Calculated properties

Crystal, Symmetry, Case, lab value, Method, Remark, Result
wolframite-type iron tungstate, -, -, "ordered moment 4.75 μB (for Fe, 30 K, neutron powder diffraction)", SCAN, -, N(E) within ~0.4 eV of EF 0.407 states/eV per atom; electron spin polarization in an energy window around EF -99.12 %; largest on-site spin moment 3.706 Bohr magnetons
Pb1 Pd4 Sc4 Sn1, P4/mbm, -, -, SOGGA11, -, N(E) within ~0.4 eV of EF 0.510 states/eV per atom
Nb1 Pt4 Se8 Te2, P3m1, +1.6% isotropic strain within the (0001) plane, -, HSE06+D3(BJ), -, N(E) within ~0.4 eV of EF 0.261 states/eV per atom
As6 Ba3 Ir3 Ni1 Ru2, F222, "under biaxial strain of +2.4% in the (100) plane, other dimensions fixed", -, r²SCAN, -, N(E) within ~0.4 eV of EF 0.572 states/eV per atom; E_strained − E_unstrained 13.90 meV/atom; mean in-plane stress (negative in compression) 4.031 GPa
ordered ZrSe1.2Te0.8, P-3m1, -, -, SCAN+rVV10, -, N(E) within ~0.4 eV of EF 0.235 states/eV per atom
molybdenum diphosphide, Pa-3, -, -, GGA-PBEsol, -, N(E) within ~0.4 eV of EF 0.924 states/eV per atom; electron spin polarization in an energy window around EF 27.07 %; largest on-site spin moment 1.304 Bohr magnetons; ΔE (vs. Cmc21 phase) 856.8 meV/atom
Co1 Mg1 Ni3 O8, R-3m, "under biaxial strain of +3% in the (11-20) plane, other dimensions fixed", -, HSE, "doubtful: the cells may differ in a second way, such as a distortion that only some of them made, so their differences needn't come from the stated change", N(E) within ~0.4 eV of EF 0.366 states/eV per atom; E_strained − E_unstrained 13.30 meV/atom
Cu2 Ge1 Mg1 Te4, Pmm2, -, -, GGA-PBEsol, -, N(E) within ~0.4 eV of EF 0.232 states/eV per atom; relative energy vs. I-42m ordering 20.64 meV/atom